DFT results

AuPS4 [P-1] by rev-vdW-DF2 -> magnetic moment 0.0 μB per atom
Ba2YAs3 [C2/m], (131) surface by r²SCAN -> ionization energy 3.0 eV
Nd6Se8Tb [Fm-3m] by r²SCAN -> formation energy -2.2 eV per atom
F11I2Sb2 [C2] by G₀W₀@r²SCAN -> narrowing of the bands at the Fermi level by G0W0 from r2SCAN -8 %, occupied bandwidth by G0W0 from r2SCAN 7.35 eV, quasiparticle weight Z at the Fermi level by G0W0 from r2SCAN 0.542
SnN2 [Pa-3], (100) surface by r²SCAN -> surface energy 1.6 J/m²
As3Cd2I [C2/c] by r²SCAN -> bulk modulus 42 GPa
C5In4Nb2 [R-3m] by r²SCAN -> volume 15 Å³ per atom
AgAl4 [R-3m] by r²SCAN -> bulk modulus 98 GPa
chalcopyrite As2BeSn(1 0 2) surface by r²SCAN -> surface energy 0.9 J/m²
NaV2O4 [C2/c] by r²SCAN+U -> shear modulus 40 GPa, Young's modulus 103 GPa
Al2BiAs [I-42d] by r²SCAN+rVV10 -> density 5.23 g/cm³, energy above competing phases 44 meV/atom, cohesive energy 3.53 eV/atom
Y2CH [R-3m] by GGA-PBEsol -> density 5.06 g/cm³, energy above competing phases 0 meV/atom, states at Fermi level 0.65 per eV per atom
LiAlTe2 [I-42d] by HSE06+D3 -> formation energy -0.8 eV per atom
AsCdPSi [Cc] by TASK -> theoretical excess of the least direct gap over the band gap in TASK 0.00 eV
Cu4O3 [I41/amd] by r²SCAN+U with independent particles and r²SCAN+U's gap, where absorption reaches 1 per μm (remark: by direct transitions alone, 0.32 eV above the indirect gap) -> photon energy at which absorption reaches 1 per μm 1.55 eV
F6GeK2 [P-3m1] by HSE -> volume 15 Å³ per atom; vs observed: volume 14.13 Å³/atom (diffraction)